formula, symmetry, system, method, V/N [Å³/atom], experiment
defect chalcopyrite zinc indium selenide, -, -, PET-OMAD-S (machine-learned potential), 26.5, volume 26.60 Å³/atom (diffraction)
V3Mo2N5, R-3m, -, PBEsol, 9.0, -
InAlAsSb, No. 25, "(100) biaxial strain, ε = +1.5%", PET-OMAD-S (machine-learned potential), 28.9, -
Sr₂MgB₂O₆, No. 12, -, SevenNet-l3i5 (machine-learned potential), 11.7, "volume 11.35 Å³/atom (113 K, diffraction)"
Ti₂W₂VN₅, No. 107, -, PBEsol, 9.5, -
KLaSn₂O₆, No. 123, "(100) biaxial strain, ε = +1.6%", PBEsol, 13.7, -
B₃NPAs, No. 156, -, PET-MAD-S 1.6 (machine-learned potential), 10.5, -
WSSe, P-6m2, -, GFN1-xTB (tight binding), 17.9, -